DFT results

We ran DFT (r2SCAN) on B<sub>4</sub>PAsSb<sub>2</sub> in I-42m ((001)-plane biaxial strain: +3%) and found that its volume is 15.9 Å³/atom.

When unstrained Cu2GeSe3 (Cc) is measured, the volume is 21.48 Å³/atom (293 K, diffraction). When orthorhombic Cu<sub>2</sub>GeSe<sub>3</sub> in Imm2 ((010)-plane biaxial strain: -0.5%) is calculated with hybrid DFT (HSE06), the volume is 21.7 Å³/atom.

We ran LC-ωPBE on ordered Mg<sub>0.5</sub>Cd<sub>0.25</sub>Zn<sub>0.25</sub>Te in I-42m and found that its volume is 31.5 Å³/atom.

We ran DFT-PBEsol on ordered Ge<sub>0.8</sub>Si<sub>0.2</sub> in C2/m and found that its volume is 22.2 Å³/atom.

We ran DFT-PBEsol on RuPdNi2 in P4/mmm and found that its volume is 12.2 Å³/atom.

We ran DFT (r2SCAN) on Ba<sub>3</sub>CaFeRuO<sub>9</sub> in P3m1 and found that its volume is 13.6 Å³/atom.

When B2NP in P-4m2 (+1.5% biaxial strain in the (110) plane) is calculated with PET-OMat-S (machine-learned potential), the volume is 8.8 Å³/atom.

We ran DFT-PBEsol on LuY<sub>2</sub>Cu intermetallic in P4/mmm and found that its volume is 24.8 Å³/atom.

We ran DFT-PBEsol on ordered NbAs<sub>0.25</sub>P<sub>0.75</sub> in Pmm2 and found that its volume is 16.0 Å³/atom.

When Hf<sub>4</sub>CN in Cmmm is calculated with PET-OMAD-S (machine-learned potential), the volume is 15.5 Å³/atom.

When TiCoBi in F-43m is calculated with hybrid DFT (HSE06), the volume is 17.5 Å³/atom.

When YC<sub>6</sub> (yttrium carbide) in R-3m is calculated with DFT (r2SCAN), the volume is 10.2 Å³/atom.

We ran hybrid DFT (HSE06) on WMo<sub>8</sub> intermetallic in I4/mmm ((100)-plane biaxial strain: +2.4%) and found that its volume is 16.0 Å³/atom.

We ran DFT (r2SCAN) on Sc<sub>2</sub>GeSe<sub>4</sub> in Fd-3m and found that its volume is 25.8 Å³/atom.

We ran HSE12s on Rh<sub>3</sub>Pd<sub>2</sub>PtO<sub>6</sub> (rhodium palladium platinum oxide) in C2/m and found that its volume is 11.7 Å³/atom.

When Nb<sub>2</sub>Mn<sub>3</sub>Si (niobium manganese silicide) in R-3m is calculated with hybrid DFT (HSE06) (remark: doubtful), the volume is 15.5 Å³/atom.

When ordered Ga<sub>0.5</sub>Al<sub>0.5</sub>N in R3m ((0001)-plane biaxial strain: -1%) is calculated with DFT (r2SCAN), the volume is 10.7 Å³/atom.

We ran SevenNet-0 (machine-learned potential) on VNbW<sub>2</sub>C<sub>2</sub> (vanadium niobium tungsten carbide) in Pm and found that its volume is 12.7 Å³/atom.

When MgCN<sub>2</sub> in R-3m is calculated with DFT (r2SCAN), the volume is 10.8 Å³/atom.

When ordered AgAlSeTe<sub>0.5</sub>S<sub>0.5</sub> in P1 is calculated with rev-vdW-DF2, the volume is 25.2 Å³/atom.

When MgNi<sub>3</sub>Sc<sub>4</sub> intermetallic in Im-3m is calculated with DFT (LDA), the volume is 15.8 Å³/atom.

We ran r2SCAN+D3(BJ)-ATM on TaVMo<sub>2</sub> intermetallic in Cmmm and found that its volume is 15.4 Å³/atom.

We ran vdW-DF-cx on MgHg<sub>2</sub>Se<sub>2</sub>Te in Imm2 and found that its volume is 30.8 Å³/atom.

We ran HISS on AlGe<sub>2</sub>Sb in I-42d and found that its volume is 26.0 Å³/atom.